DFT results

* tetragonal CoCuAl2 (space group P4/mmm, No. 123), same cell size and shape as RhCuAl2: DFT-PBE total magnetic moment per atom 0.14 μ_B/atom
* IrAuAg2 (space group Pmm2): LAK (remark: doubtful) avg. Fermi velocity vF 4.287 10⁵ m/s
* tetragonal AgO (space group P42/mmc, No. 131): DFT-PBE (remark: without LO-TO splitting) ω_max(Γ) 438 cm⁻¹
* tetragonal Nb4VN5 (space group I4/m, No. 87): SevenNet-l3i5 (machine-learned potential) average volume per atom 10.6 A^3/atom
* tetragonal LiInTe2 (space group P4/mmm, No. 123): DFT-r2SCAN (remark: doubtful: it includes the strain energy of another functional's geometry) energy relative to the ordered R-3m structure 69.45 meV per atom
* ilmenite-type SnMnO3 (space group R-3, No. 148): DFT-PBEsol ρ 6.163 g/cm³, mean nearest-neighbour distance 2.064 Å, length of lattice vector a 5.360 Å, lattice parameter c 14.40 Å, mean distance d_avg of the 6 nearest atoms from the Sn site 2.098 Å; vs expt.: a = 5.359, c = 14.505 Å (diffraction)
* NiAs-type PtSn (space group P63/mmc, No. 194): DFT-PBE electronic DOS in a window of about ±0.2 eV centered on the Fermi energy 0.396 states/eV per atom, avg. Fermi velocity vF 9.187 10⁵ m/s
* monoclinic TaNbSe5 (space group Pm, No. 6): rSCAN electronic DOS in a window of about ±0.2 eV centered on the Fermi energy 0.590 states/eV per atom
* rhombohedral KAlNCl (space group R3m, No. 160): vdW-DF-cx lowest q = 0 optical phonon frequency ν_opt (minus sign if imaginary) -119.4 cm⁻¹
* monoclinic Al5In3P2As2Sb4 (space group Cm, No. 8): DFT-PBEsol formation energy per atom -0.19 eV per atom
* tetragonal Mn3NiAs (space group P4/mmm, No. 123): PET-OMat-S (machine-learned potential) (remark: not the ground state) formation energy per atom 0.59 eV per atom
* 6H-SiC: PBE+D3(BJ) formation energy per atom -0.32 eV per atom; vs expt.: formation enthalpy = -65.2 kJ/mol (6H, 298 K)
* cubic Mg4HfSiO8 (space group F-43m, No. 216): DFT-PBEsol bulk modulus B0 160 GPa
* InAlO3 (space group R-3c), on the lattice of YAlO3: DFT-HSE06 theoretical VBM–CBM gap 3.50 eV
* trigonal MgCdZn2O4 (space group P3m1, No. 156): DFT-PBEsol (remark: doubtful: it includes the strain energy of another functional's geometry) formation energy per atom -1.64 eV per atom
* Mg4GeSiO8 (space group P3m1): rigid-ion Morse (force field) (remark: without LO-TO splitting) ω_max(Γ) 887 cm⁻¹
* WPCl (space group P-6m2), at 1 GPa: DFT-PBE electronic DOS in a window of about ±0.2 eV centered on the Fermi energy 0.646 states/eV per atom
* trigonal Ga3As2Sb (space group P3m1, No. 156): DFT-r2SCAN bulk modulus B0 65 GPa
* As2Se3, two-dimensional crystal, +2.4% uniaxial strain along the shortest lattice vector, other dimensions fixed: HSE06+D3(BJ) electron affinity 4.44 eV
* SnSi5C6 (space group P3m1), -2.4% biaxial strain in the (0001) plane, other dimensions held: DFT-PBE direction-averaged hole mass mh (harmonic mean) 0.613 mₑ, E(ε) − E(0) 22.44 meV per atom, mean biaxial stress (tension positive) -13.74 GPa
* hexagonal NbMoNi6 (space group P-6m2, No. 187): DFT-PBE theoretical VBM–CBM gap 0.00 eV
* monoclinic MgZn7O8 (space group C2/m, No. 12), under biaxial strain of +1% in the (001) plane: PET-OMAD-S (machine-learned potential) average volume per atom 9.8 A^3/atom
* L12 LuAl3: MS2 electronic DOS in a window of about ±0.2 eV centered on the Fermi energy 0.311 states/eV per atom
* YSc2In2N5 (space group Immm), +0.8% biaxial strain in the (001) plane: MACE-MPA-0+D3(BJ) (machine-learned potential) average volume per atom 12.6 A^3/atom